Calculated properties

## orthorhombic Hg₃GeS₂Se₂ (space group Cmmm, no. 65)
PET-OMat-S (machine-learned potential) results
enthalpy of formation: 0.0 eV atom⁻¹

## hexagonal NaScS₂ (space group P6₃/mmc, no. 194)
PET-OMAD-S (machine-learned potential) results
Hill shear modulus: 29.60 GPa
aggregate Young's modulus Y (VRH): 74.78 GPa
elastic tensor component C11: 109.9 GPa
elastic tensor component C12: 31.70 GPa
elastic tensor component C13: 26.31 GPa
elastic tensor component C33: 88.38 GPa

## trigonal Ni₅Cu₇ (space group P3m1, no. 156), (0001) plane strained biaxially by -1.2%
PET-OMat-S (machine-learned potential) results
strain energy per atom: 3.634 meV/atom
mean in-plane stress (negative in compression): -4.482 GPa

## tetragonal La₂GaTe (space group P4/mmm, no. 123)
r²SCAN results
V/N: 33 Å³ per atom

## tetragonal TiPt₈ (space group I4/mmm, no. 139), -1% [110] uniaxial strain
GGA-PBEsol results
electronic DOS in a window of about ±0.2 eV centered on the Fermi energy: 0.907 states/eV per atom
strain energy per atom: 0.953 meV/atom
axial stress under uniaxial loading (tensile positive): -2.039 GPa

## hexagonal tungsten monocarbide (space group P6̄m2, no. 187), -2.4% [11̄00] uniaxial strain
HSE results
V/N: 10 Å³ per atom
lab value: unstrained WC (P-6m2): volume = 10.32 Å³/atom (diffraction)

## Ta4AuHgC2 (space group P-6m2), on the lattice of Hf4AuHgC2
WC results
electronic DOS in a window of about ±0.2 eV centered on the Fermi energy: 0.407 states/eV per atom

## rhombohedral VSb₃S₈ (space group R3̄m, no. 166)
HSE06+D3(BJ) results
magnetic moment: 0.2 μB/atom

## TiWInC (space group P63mc)
LDA (VWN) results
electronic DOS in a window of about ±0.2 eV centered on the Fermi energy: 0.415 states/eV per atom

## In2Au2Sn3 (space group I4/mmm), +1.5% uniaxial strain along [010], other dimensions held
GGA-PBEsol results
electronic DOS in a window of about ±0.2 eV centered on the Fermi energy: 0.420 states/eV per atom

## LuFeNO (space group P4/mmm)
r²SCAN results
remark: doubtful: the run may have ended in a false, metastable or unconverged electronic or spin state
calculated energy band gap: 0.0 eV

## orthorhombic CdMnSSe (space group Pmm2, no. 25), ↑↓↑↓ spin stacking of (110) planes
GGA-PBEsol results
magnetic moment: 0.0 μB/atom